Calculations on Hf2Ta3C5 (I4/mmm) with MACE-MPA-0 (machine-learned potential) yield a V/N of 11.6 Å³/atom.

With GGA-PBE, we obtain for Si5C3 (P-43m) a V/N of 12.7 Å³/atom.

With GGA-PBEsol, we obtain for GeO2 (I41/amd) a V/N of 10.5 Å³/atom. Experimentally, GeO2 (P42/mnm) has a volume of 9.23 Å³/atom (diffraction).

With GGA-PBE, we obtain for Zr3TiN2 (Amm2) a V/N of 15.3 Å³/atom.

With SevenNet-l3i5 (machine-learned potential), we obtain for Ba3PbS2O10 (Cm) a V/N of 18.2 Å³/atom.

Calculations on Zn6S2Se3Te (Pm) with r²SCAN yield a V/N of 22.5 Å³/atom.

Calculations on Sc2TaNbN4O2 (Amm2) with MACE-MPA-0+D3(BJ) (machine-learned potential) yield a V/N of 16.2 Å³/atom.

Calculations on zirconium(IV) oxide (P4_2/nmc) with rigid-ion Morse (force field) (remark: doubtful) yield a V/N of 11.0 Å³/atom. Experimentally, ZrO2 (P42/nmc) has a volume of 11.16 Å³/atom (diffraction).

Calculations on columbite-type tin(IV) oxide with r²SCAN yield a V/N of 11.9 Å³/atom. As measured, SnO2 (P42/mnm) has a volume of 11.92 Å³/atom (diffraction).

Calculations on B20 PtAl (P2_13) with r²SCAN yield a V/N of 14.5 Å³/atom.

Calculations on SiGeO4 (P6_3) with GGA-PBE yield a V/N of 17.1 Å³/atom.

Calculations on rock-salt ScN (Fm-3m) with GGA-PBE yield a V/N of 11.5 Å³/atom. Experimentally, ScN (Fm-3m) has a volume of 10.94 Å³/atom (diffraction).

Calculations on orthorhombic GeS (Pnma) with rev-vdW-DF2 yield a V/N of 20.9 Å³/atom. Measurements on it find a volume of 20.48 Å³/atom (diffraction).

With SevenNet-l3i5 (machine-learned potential), we obtain for normal spinel magnesium orthostannate (Fd-3m) a V/N of 11.6 Å³/atom.

With SevenNet-l3i5 (machine-learned potential), we obtain for TaNbW2O8 (Cmm2) (remark: doubtful: it relaxed to a cell whose proportions differ from the given one's by over 8%) a V/N of 12.6 Å³/atom.

Calculations on MoWO6 (P4mm) with r²SCAN yield a V/N of 14.1 Å³/atom.

Calculations on CSi3 (Cm) with SevenNet-l3i5 (machine-learned potential) yield a V/N of 15.4 Å³/atom.

With MACE-MPA-0+D3(BJ) (machine-learned potential), we obtain for WSeS (C2/m) a V/N of 19.3 Å³/atom.

With GGA-PBEsol, we obtain for Al2InB3Sb3As3 (Cm) a V/N of 21.3 Å³/atom.

With GFN1-xTB (tight binding), we obtain for SnGe (F-43m) a V/N of 28.3 Å³/atom.

Calculations on La2Zn6Ge3 (P-62m) with vdW-DF2 yield a V/N of 21.5 Å³/atom. Experiment gives it a volume of 19.41 Å³/atom (diffraction).

With SevenNet-l3i5 (machine-learned potential), we obtain for Ni3In2Bi2 (C2/m) a V/N of 19.7 Å³/atom.

With GGA-PBEsol, we obtain for NiPt (R-3m) a V/N of 13.0 Å³/atom.

With GGA-PBEsol, we obtain for Ag2BrCl (P4/mmm) a V/N of 21.6 Å³/atom.